Band gap: calculated and measured

Ce3Si2S8Br (C2/c). Calculations give 0.96 eV with r²SCAN and 3.69 eV with HSE06. Measurements give 2.82 eV (monoclinic).

TaRuSi (Ima2). Calculations give 0.00 eV with PBE, 0.00 eV with r2SCAN+rVV10, 0.00 eV with LAK, 0.00 eV with PBEsol and 0.00 eV with r²SCAN. Experiment gives 0 eV (oI36, a metal, no gap).

ErCrO3 (Pnma). Calculations give 1.57 eV with SCAN+rVV10 and 0.00 eV with PBEsol. Measurements give 3.28 eV (powder, UV-Vis diffuse reflectance).

YAB (YAl3(BO3)4). Calculations give 8.18 eV with PBE0, 7.37 eV with HSE06, 5.32 eV with LDA, 5.41 eV with PBEsol and 8.91 eV with GW (G₀W₀@r2SCAN). Measurements give 7.5 eV (optical gap, ultraviolet transmission cutoff) and 7.29 eV (optical gap, vacuum-ultraviolet transmission cutoff).